{"compound": "CaLaCuTe3", "space_group": "#63", "system": "Li replacing Cu, 1-in-6 replacement", "method": "r²SCAN", "a [Å]": 4.372, "unit-cell edge length b [Å]": 14.25, "unit-cell parameter c [Å]": 11.98, "mean distance between the dopant and its 4 nearest neighbours [Å]": 2.745, "ΔV_atom/V_atom [%]": 0.690}
{"compound": "AgCuNiSn", "space_group": "#11", "method": "r²SCAN", "a [Å]": 5.347, "unit-cell edge length b [Å]": 4.345, "unit-cell parameter c [Å]": 5.530}
{"compound": "Ag5PO4Se", "space_group": "#129", "system": "Sb replacing P, 1-in-4 replacement", "method": "r²SCAN", "a [Å]": 6.959, "unit-cell parameter c [Å]": 7.296, "mean distance between the dopant and its 4 nearest neighbours [Å]": 1.885, "ΔV_atom/V_atom [%]": 2.666}
{"compound": "Al3NP2", "space_group": "#44", "system": "C replacing N, 1-in-9 replacement", "method": "r²SCAN", "a [Å]": 3.553, "unit-cell edge length b [Å]": 10.93, "unit-cell parameter c [Å]": 5.117, "mean distance between the dopant and its 4 nearest neighbours [Å]": 1.958, "ΔV_atom/V_atom [%]": 0.279}
{"compound": "ilmenite MgTiO3", "method": "r²SCAN", "a [Å]": 5.055, "unit-cell parameter c [Å]": 13.86, "measured": "a = 5.054, c = 13.898 Å (ilmenite, ceramic, hexagonal setting, X-ray diffraction)"}
{"compound": "Mn", "space_group": "#217", "system": "substitutional Cd impurity (site 3 of 4), 1-in-29 replacement", "method": "GGA-PBEsol", "remark": "doubtful", "a [Å]": 8.589}
{"compound": "TaW2Mo", "space_group": "#99", "method": "r²SCAN", "a [Å]": 3.190, "unit-cell parameter c [Å]": 6.397, "calculated density [g/cc]": 16.45, "⟨dNN⟩ [Å]": 2.753, "shortest interatomic distance [Å]": 2.744}
{"compound": "GdPtP", "space_group": "#187", "method": "GGA-PBEsol", "a [Å]": 4.107, "unit-cell parameter c [Å]": 3.876, "calculated density [g/cc]": 11.24, "⟨dNN⟩ [Å]": 2.601, "shortest interatomic distance [Å]": 2.371}
{"compound": "Ga2Al5P7", "space_group": "#44", "method": "r²SCAN", "a [Å]": 3.871, "unit-cell edge length b [Å]": 27.08, "unit-cell parameter c [Å]": 5.469}
{"compound": "Y3Cu7Zn2", "space_group": "#12", "system": "Zr replacing Y (16-fold site), 1-in-9 replacement", "method": "r²SCAN", "a [Å]": 8.947, "unit-cell edge length b [Å]": 5.165, "unit-cell parameter c [Å]": 8.740, "mean distance between the dopant and its 16 nearest neighbours [Å]": 3.040, "ΔV_atom/V_atom [%]": -0.985}
{"compound": "Sn7SiGe8", "space_group": "#8", "method": "r²SCAN", "a [Å]": 7.413, "unit-cell edge length b [Å]": 4.280, "unit-cell parameter c [Å]": 28.33}
{"compound": "Ir3Co", "space_group": "#187", "method": "r²SCAN", "a [Å]": 2.699, "unit-cell parameter c [Å]": 8.595}
{"compound": "RbMgRhCl6", "space_group": "#149", "system": "Br replacing Cl, 1-in-18 replacement", "method": "HSE", "a [Å]": 6.331, "unit-cell parameter c [Å]": 7.472, "mean distance between the dopant and its 2 nearest neighbours [Å]": 2.573, "ΔV_atom/V_atom [%]": 0.925}
{"compound": "Sc6As2Te3Se", "space_group": "C2/m", "method": "r²SCAN", "a [Å]": 17.62, "unit-cell edge length b [Å]": 3.985, "unit-cell parameter c [Å]": 8.100}
{"compound": "Ba2SrCa", "space_group": "#123", "method": "r²SCAN", "a [Å]": 6.869, "unit-cell parameter c [Å]": 4.875}
{"compound": "BeP2", "space_group": "#15", "system": "Ga replacing Be (site 2 of 2), 1-in-8 replacement", "method": "r²SCAN", "a [Å]": 10.12, "unit-cell edge length b [Å]": 10.10, "unit-cell parameter c [Å]": 7.980, "mean distance between the dopant and its 4 nearest neighbours [Å]": 2.317, "ΔV_atom/V_atom [%]": 2.382}
{"compound": "Rh2CuSi", "space_group": "#225", "system": "Mn replacing Cu, 1-in-8 replacement", "method": "r²SCAN", "a [Å]": 5.852, "mean distance between the dopant and its 8 nearest neighbours [Å]": 2.543, "ΔV_atom/V_atom [%]": 0.664}
{"compound": "β-GaS", "space_group": "#194", "system": "Zr replacing Ga, 1-in-16 replacement", "method": "r²SCAN+D3(BJ)", "a [Å]": 3.607, "mean distance between the dopant and its 4 nearest neighbours [Å]": 2.491, "ΔV_atom/V_atom [%]": 2.026}
{"compound": "Ag3NbSe2Te2", "space_group": "#35", "method": "r²SCAN", "a [Å]": 8.676, "unit-cell edge length b [Å]": 9.181, "unit-cell parameter c [Å]": 6.302}
{"compound": "HfTi7N8", "space_group": "#12", "system": "O replacing N (site 2 of 4), with 6.25% oxygen", "method": "r²SCAN", "a [Å]": 19.84, "unit-cell edge length b [Å]": 3.032, "unit-cell parameter c [Å]": 5.251, "mean distance between the dopant and its 6 nearest neighbours [Å]": 2.230, "ΔV_atom/V_atom [%]": 0.189}
{"compound": "MgCuP", "space_group": "#186", "method": "HSE", "a [Å]": 3.983, "unit-cell parameter c [Å]": 6.575, "calculated density [g/cc]": 4.369, "⟨dNN⟩ [Å]": 2.476, "shortest interatomic distance [Å]": 2.395}
{"compound": "γ-GaSe", "system": "Al replacing Se (site 2 of 2), 1-in-14 replacement", "method": "r²SCAN+D3(BJ)", "a [Å]": 3.809, "unit-cell parameter c [Å]": 23.26, "mean distance between the dopant and its 3 nearest neighbours [Å]": 2.449, "ΔV_atom/V_atom [%]": -0.454}
{"compound": "3R beta-CuCNS", "system": "Cd replacing Cu, with 12.5% cadmium", "method": "r²SCAN", "a [Å]": 3.855, "unit-cell parameter c [Å]": 16.59, "mean shortest interatomic distance from the doping site [Å]": 2.226, "ΔV_atom/V_atom [%]": 4.914}
{"compound": "Mg2ZnBN3", "space_group": "#194", "system": "Li replacing Zn, 1-in-6 replacement", "method": "r²SCAN", "a [Å]": 3.440, "unit-cell parameter c [Å]": 16.45, "mean distance between the dopant and its 3 nearest neighbours [Å]": 2.046, "ΔV_atom/V_atom [%]": -0.448}
{"compound": "CrMoCN", "space_group": "#164", "method": "r²SCAN", "a [Å]": 2.777, "unit-cell parameter c [Å]": 10.93, "calculated density [g/cc]": 7.918, "⟨dNN⟩ [Å]": 2.069, "shortest interatomic distance [Å]": 2.027}
{"compound": "Zr2TiSiO8", "space_group": "#35", "system": "Sb replacing Ti, 1-in-4 replacement", "method": "HSE", "a [Å]": 6.503, "unit-cell edge length b [Å]": 6.573, "unit-cell parameter c [Å]": 6.119, "mean distance between the dopant and its 6 nearest neighbours [Å]": 1.983, "ΔV_atom/V_atom [%]": 1.021}
{"compound": "TaNbMo2S8", "space_group": "#25", "method": "r²SCAN+D3(BJ)", "a [Å]": 3.252, "unit-cell edge length b [Å]": 12.06, "unit-cell parameter c [Å]": 5.643}
{"compound": "MgMoN2", "space_group": "#194", "system": "Cl replacing N, 1-in-16 replacement", "method": "r²SCAN", "a [Å]": 2.940, "unit-cell parameter c [Å]": 10.74, "mean distance between the dopant and its 6 nearest neighbours [Å]": 2.343, "ΔV_atom/V_atom [%]": 4.218}
{"compound": "hexagonal Fe3Ge", "system": "Ru replacing Fe, 1-in-18 replacement", "method": "GGA-PBEsol", "a [Å]": 5.076, "unit-cell parameter c [Å]": 4.158, "mean distance between the dopant and its 12 nearest neighbours [Å]": 2.575, "ΔV_atom/V_atom [%]": 1.447}
{"compound": "La6Sb3As2Te", "space_group": "#12", "method": "r²SCAN", "a [Å]": 19.79, "unit-cell edge length b [Å]": 4.541, "unit-cell parameter c [Å]": 9.107}
{"compound": "MnFe6Co", "space_group": "#139", "method": "r²SCAN", "a [Å]": 5.753, "unit-cell parameter c [Å]": 5.764}
{"compound": "In2Ga3AlAs6", "space_group": "#3", "method": "r²SCAN", "a [Å]": 5.808, "unit-cell edge length b [Å]": 5.833, "unit-cell parameter c [Å]": 9.183}